[HSE] LaCu5F8 in I-4m2: calculated smallest direct gap = 3.078 eV
[PET-MAD-S 1.6 (machine-learned potential)] ordered K2S0.5Se0.5 in P4/mmm: lowest q = 0 optical phonon frequency ν_opt (minus sign if imaginary) = 77.38 cm-1
[GGA-PBEsol] YGaN2 in I-42d (remark: doubtful: the cell is unstable against strain in DFT): elastic stiffness constant C11 = 364.9 GPa, elastic stiffness constant C12 = 114.7 GPa, elastic stiffness constant C13 = 105.7 GPa, elastic stiffness constant C33 = 105.1 GPa, elastic stiffness constant C44 = 62.60 GPa
[HSE] ordered CsSbS0.5TeSe0.5 in P1: formation enthalpy = -0.68 eV/atom
[r²SCAN] LaLuCu2O2Te2 in P4mm: static relative permittivity = 20.9
[N12] Zn2SnTe2Se2 in P2 (remark: without LO-TO splitting): top zone-centre optical mode = 212 cm-1
[PET-OMat-S (machine-learned potential)] HfMoSi2C4 in P3m1: lowest q = 0 optical phonon frequency ν_opt (minus sign if imaginary) = 56.85 cm-1
[sX-LDA] half-Heusler TiCoSb: calculated smallest direct gap = 1.870 eV
[PET-OMAD-S (machine-learned potential)] ordered ZnSe0.2Te0.8 in I-4: atomic volume = 26.8 Å^3/atom
[MS0] Ta4Rh in I4/m: DOS within ~0.2 eV of EF = 0.614 states/eV per atom
[r²SCAN] BaPtAuGe2 in I-4m2: atomic volume = 22.6 Å^3/atom
[r²SCAN] ScAl4As5 in I-4: formation enthalpy = -0.69 eV/atom
[HSE] ε-Au3In, uniaxial strain ε = -3% along [001]: lowest q = 0 optical phonon frequency ν_opt (minus sign if imaginary) = 49.72 cm-1
[r²SCAN] GaAlS3 in Cc, uniaxial strain ε = +0.5% along [001]: atomic volume = 22.0 Å^3/atom
[PET-MAD-S 1.6 (machine-learned potential)] Ta2Pb in I4/mmm: lowest q = 0 optical phonon frequency ν_opt (minus sign if imaginary) = 102.3 cm-1
[vdW-DF3-opt2] PtS2Cl2 in C2/m, uniaxial strain ε = +1.6% along [010]: calculated smallest direct gap = 0.841 eV
[r²SCAN] VCr3B2 in Fmm2, uniaxial strain ε = +0.8% along [001]: maximum distance from B to its first-shell neighbors = 2.212 Å, average transverse strain = -0.196 %
[RPA@r2SCAN] ordered InAs0.5P0.5 in P4/mmm: excess enthalpy over a mechanical mixture of Fm-3m InP and Fm-3m InAs = 24.97 meV/atom
[GGA-PBEsol] HfAg2In in P2/m: mean distance d_avg of the 14 nearest atoms from the Hf site = 3.080 Å
[HSE] Sn4MgSe2Te3 in R3m, with the lattice vectors of Pb4MgSe2Te3: calculated smallest direct gap = 0.533 eV
[HSE] FeNi4Ge3 in P4/mmm: magnetization M = 0.57 Bohr magnetons per atom
[HSE] SnGe3O6 in R3, at 1 GPa: calculated smallest direct gap = 4.335 eV
[r²SCAN] Li3NbO4 in I-42m: atomic volume = 11.3 Å^3/atom [expt.: Li3NbO4 (C2/m): volume 9.39 Å³/atom (20 K, diffraction)]
[GGA-PBEsol] ordered CdSe0.4Te0.6 in R3m: lowest q = 0 optical phonon frequency ν_opt (minus sign if imaginary) = 21.10 cm-1